First-principles data

When tetragonal MnPt8 (space group No. 139) is calculated with r2SCAN, the shear modulus of elasticity is 84 GPa and the tensile modulus is 227 GPa.
We ran r2SCAN on monoclinic Hf4N3 (space group No. 12) and found that its shear modulus of elasticity is 124 GPa and its tensile modulus is 317 GPa.
We ran a fit to the RPA's screening (on r²SCAN's bands) on monoclinic Ag2CdSiTeS3 (space group No. 8) and found that its range-separation parameter μ is 1.25 Å⁻¹.
When BaAg2GeS4 (space group I222) (no spin) is calculated with r2SCAN, the average volume per atom is 23.9 A^3/atom. Measurements on BaAg2GeS4 (I-42m) find a volume of 23.36 Å³/atom (diffraction).
When the (111) surface of La4Pt3Si (space group Pmm2) is calculated with r²SCAN+rVV10, the E_surf is 1.07 J/m².
We ran r2SCAN on the (011) surface of orthorhombic Hf3AlN (space group No. 63) and found that its work function Φ is 3.76 eV.
When the (112) surface of SmPtGa4 (space group Cmcm) is calculated with r2SCAN, the ΔE_ads of undissociated CH4 at the r²SCAN level is -0.23 eV.
We ran r2SCAN on orthorhombic Y2Pd5Ga5 (space group No. 47) and found that its mass per unit volume is 8.43 g/cm^3, its energy above the convex hull of competing phases is 27 meV atom⁻¹, its cohesive energy is 4.38 eV atom⁻¹ and its electronic density of states at the Fermi level N(EF) is 0.47 per eV per atom.
When monoclinic AgMg2InSe4 (space group No. 8) is calculated with HSE06, the calculated band-gap energy is 1.16 eV.
We ran r2SCAN on SrCdAl3 (space group I-4m2) and found that its heat of formation is -0.26 eV atom⁻¹.
We ran r²SCAN+rVV10 on Ge3Te2S (space group P3m1) and found that its average volume per atom is 24.8 A^3/atom.
We ran the study of a defect (r²SCAN, against HSE06's band edges, with one trapped carrier's self-interaction removed) on interstitial Li in BiScO3 (space group C2/c) and found that its defect formation energy at mid-gap under the most favorable growth conditions is 0.93 eV and its formation energy of the interstitial with the Fermi level at midgap, referenced to the pure element is -1.34 eV.